DFT results

[SevenNet-0+D3(BJ) (machine-learned potential)] monoclinic scandium aluminum nitride Sc5AlN6 (C2/m), [100] axis strained by +1%, remaining dimensions unchanged: energy difference ΔE with respect to the unstrained lattice = 1.273 meV atom⁻¹, uniaxial stress σ (positive in tension) = 3.780 GPa
[r2SCAN+D4] monoclinic In8SSe7 (Cm): theoretical energy band gap = 0.75 eV
[r2SCAN+rVV10] hexagonal AlB7Sb8 (P-6m2) (remark: doubtful): N(E) within ~0.4 eV of EF = 0.090 states/eV per atom
[PET-OMat-S (machine-learned potential)] trigonal C2PbSi2Sn (P3m1): enthalpy of formation = 0.46 eV atom⁻¹
[MACE-MPA-0 (machine-learned potential)] tetragonal intermetallic Cu4CoPtNi2 (P4/mmm): volume = 12.1 A^3/atom
[r2SCAN] orthorhombic intermetallic CsNa4 (Immm): min. optical phonon freq. at Γ (imag. as negative) = 45.06 cm-1
[WC] awaruite (FeNi3), 2.5 GPa: N(E) within ~0.2 eV of EF = 0.701 states/eV per atom, Fermi-surface average of vF = 3.131 10⁵ m/s, spin polarization around the Fermi energy = -56.62 %, maximum spin magnetic moment on a single atom = 2.886 Bohr magnetons [measured: FeNi3 (Cu3Au type (L1_2), Pm-3m) at ambient pressure: ordered moment = 2.97 μB (for Fe, 298 K, neutron diffraction and magnetization)]
[PBE] cubic rubidium potassium calcium fluoride RbKCa2F6 (Fm-3m), [001] axis strained by +3%, remaining dimensions unchanged: energy difference ΔE with respect to the unstrained lattice = 4.419 meV atom⁻¹, uniaxial stress σ (positive in tension) = 2.621 GPa
[PBE] Bi3FeAl2O9 (P4/mmm): N(E) within ~0.4 eV of EF = 0.229 states/eV per atom, spin polarization around the Fermi energy = -56.74 %
[MACE-MPA-0 (machine-learned potential)] tetragonal GeSe2Sn (P4/mmm): enthalpy of formation = -0.30 eV atom⁻¹
[PBE] orthorhombic indium gallium aluminum arsenide InGaAlAs3 (Imm2): enthalpy of formation = -0.34 eV atom⁻¹
[TASK] rhombohedral Sb2Se3 (R-3m): theoretical minimum direct band gap = 0.287 eV [measured: Sb2Se3 (orthorhombic, Pnma): smallest direct gap = 1.17 eV (298 K)]
[PBEsol] monoclinic gold copper antimonide AuCu3Sb4 (P2/m): N(E) within ~0.2 eV of EF = 0.415 states/eV per atom
[MACE-MPA-0 (machine-learned potential)] Hf2CGe (Imm2): Hill-averaged shear modulus GH = 56.33 GPa, Young's modulus (Voigt–Reuss–Hill average) = 139.5 GPa, polycrystalline Poisson's ratio ν (Hill average) = 0.239, longitudinal wave velocity of the polycrystalline aggregate = 3.669 km/s, polycrystalline shear wave velocity = 2.150 km/s, θD from the mean sound velocity = 287.5 K
[PW91] TaSe2, sheet: N(E) within ~0.2 eV of EF = 0.798 states/eV per atom
[WC] cubic cesium yttrium silver fluoride Cs2YAgF6 (Fm-3m), +4.5% equibiaxial strain in (110): theoretical minimum direct band gap = 3.487 eV
[PBE+U] rhombohedral cesium calcium nickel fluoride Cs4CaNi3F12 (R-3m): a-axis lattice constant = 6.304 Å, length of lattice vector c = 30.46 Å
[SevenNet-0 (machine-learned potential)] rhombohedral hafnium zirconium titanium nitride Hf2ZrTiN4 (R3m) (remark: without LO-TO splitting): highest Γ-point phonon frequency = 533 cm-1
[GW (G0W0@LDA)] zinc-blende aluminium arsenide (F-43m), +0.75% equibiaxial strain in (001): theoretical minimum direct band gap = 2.178 eV [measured: unstrained AlAs (F-43m): smallest direct gap = 3.1 eV (300 K, at Gamma)]
[PBE+D3(BJ)] hexagonal tungsten molybdenum selenide WMoSe4 (P-6m2): CBM effective mass = 0.49 mₑ
[GFN1-xTB (tight binding)] zinc-blende indium monoarsenide (F-43m), -1% equibiaxial strain in (001): volume = 28.0 A^3/atom [measured: unstrained InAs (F-43m): volume = 27.79 Å³/atom (diffraction)]
[HSE06] rhombohedral scandium gallium nitride ScGaN2 (R-3m), -1% equibiaxial strain in (0001): theoretical energy band gap = 2.67 eV
[MS2] orthorhombic intermetallic ZrVW (Imma): N(E) within ~0.2 eV of EF = 1.147 states/eV per atom
[LDA] α-zirconium (P63/mmc), -3.6% biaxial strain parallel to (0001), zero out-of-plane strain: N(E) within ~0.2 eV of EF = 1.046 states/eV per atom, Fermi-surface average of vF = 3.730 10⁵ m/s, energy difference ΔE with respect to the unstrained lattice = 38.46 meV atom⁻¹, average in-plane stress (tensile positive) = -8.530 GPa